First-principles data

GGA-PBEsol predicts that Ba₂AlTaO₆ (space group P4/mmm, No. 123) (+2% biaxial strain in the (001) plane, other dimensions held) has an average nearest-neighbor distance of 2.157 Å, a shortest bond length from Al to its first coordination sphere of 2.034 Å and a maximum distance from Al to its first-shell neighbors of 2.041 Å.
RPBE predicts that NbC (space group P-6m2, No. 187) (on the lattice of NbN) has a near-Fermi-level density of states (DOS, window half-width ≈ 0.2 eV) of 0.713 states/eV per atom and a Fermi-surface average of vF of 4.132 10⁵ m/s.
PBE+U predicts that BaY2MnO5 (space group I4/mcm) has a volume per atom of 14 Å^3/atom.
GGA-PBE predicts that Ba2SiN2Cl2 (space group C2/m) has a formation energy per atom of -1.4 eV per atom.
GGA-PBE gives InGaAlP₃ (space group P3m1, No. 156) a bulk modulus B0 of 71 GPa.
GGA-PBEsol predicts that Cd₃SnSe₄ (space group Cmmm, No. 65) has a crystallographic density Dx of 6.889 g cm⁻³, an average nearest-neighbor distance of 2.824 Å, a unit-cell edge length a of 8.054 Å, a b of 11.39 Å, a c-axis lattice parameter of 4.054 Å and an average Sn-site bond length (2 nearest neighbors) of 2.906 Å.
GGA-PBEsol gives SnGe₂O₃ (space group P4/mmm, No. 123) a volume per atom of 13 Å^3/atom.
GGA-PBE gives RuPtS₄ (space group Cmmm, No. 65) (at 3 GPa) a near-Fermi-level density of states (DOS, window half-width ≈ 0.2 eV) of 0.910 states/eV per atom.
r²SCAN predicts that Co₂HfO₅ (space group Cmcm, No. 63) has a largest atomic spin magnetic moment of 3.020 μ_B.
HSE06@PBE gives ZnGeN₂ (space group P2₁/c, No. 14) (+2% uniaxial strain along [100]) a computed band gap Eg of 2.7 eV. Measurements on unstrained ZnGeN2 (Pna21) find a band gap of 3.2 eV (powder, diffuse reflectance at room temperature).
GGA-PBEsol gives theta-TaN a bulk modulus B0 of 365 GPa. When it is measured, the bulk modulus is 351 GPa (powder, in situ high-pressure X-ray diffraction).
GGA-PBEsol gives CoAg (space group P-6m2, No. 187) (spins ferromagnetic) a volume per atom of 14 Å^3/atom.
GGA-PBE gives TiCu (space group P-6m2, No. 187) (remark: without LO-TO splitting) a maximum zone-center phonon frequency (no LO-TO splitting) of 239 cm^-1.
GGA-PBEsol gives Sn₂CSi₂ (space group R3m, No. 160) a formation energy per atom of 0.6 eV per atom.
GGA-PBEsol gives CrWN₂ (space group R-3m, No. 166) (remark: not the ground state) a crystallographic density Dx of 11.71 g cm⁻³, an average nearest-neighbor distance of 2.080 Å, a unit-cell edge length a of 2.917 Å, a c-axis lattice parameter of 15.23 Å and an average W-site bond length (6 nearest neighbors) of 2.170 Å.
revPBE predicts that Cu2GaAlO4 (space group P-3m1) (+2% uniaxial strain along [0001]) has a computed band gap Eg of 1.2 eV. In experiments on unstrained CuAl0.5Ga0.5O2 (alloy, R-3m), the band gap is 2.84 eV (optical absorption).